First-principles data

Formula; Symmetry; Case; Theory; Atomic volume [Å³/atom]; lab value
ordered Sn0.2Si0.8; C2; -; PET-OMat-S (machine-learned potential); 23; -
cubic zinc sulfide; -; -1% biaxial strain in the (111) plane; CHGNet 0.3.0 (machine-learned potential); 20; unstrained ZnS (F-43m): volume = 19.84 Å³/atom (diffraction)
TaRuCoAl; P4mm; -; DFT-LDA; 13; -
ScAl3C3; P63/mmc; -; GGA-PBEsol; 12; volume = 11.68 Å³/atom (diffraction)
HfGeSiN4; Cm; -; PET-OMAD-S (machine-learned potential); 11; -
orthorhombic manganese phosphide; -; +1.5% uniaxial strain along [010]; GGA-PBE; 12; unstrained MnP (Pnma): volume = 12.34 Å³/atom (diffraction)
LaBi2AlO6; R3; -; PET-OMat-S (machine-learned potential); 15; -
ordered In0.5Al0.5ScO3; R3; +0.5% biaxial strain in the (0001) plane; PET-OMAD-S (machine-learned potential); 11; -
ordered SnSe0.5Te0.5; R-3m; -; GGA-PBE; 30; -
RhCu3; Cmmm; -0.75% biaxial strain in the (001) plane; GGA-PBE; 13; -
PbBiO2Cl; Cmcm; -; MACE-MPA-0 (machine-learned potential); 21; volume = 19.49 Å³/atom (diffraction)
ordered Si0.5Sn0.5; Fm-3m; -; GGA-PBE; 23; -
TmLaMn2Ag4; Cmcm; -; GGA-PBE; 22; -
chalcopyrite magnesium silicon nitride; -; -; GGA-PBEsol; 11; -
CsAgO; I4/mmm; started as I-4m2; GGA-PBE; 29; volume = 26.96 Å³/atom (diffraction)
ordered HfS0.5Se1.5; P3m1; -; MACE-MPA-0+D3(BJ) (machine-learned potential); 23; -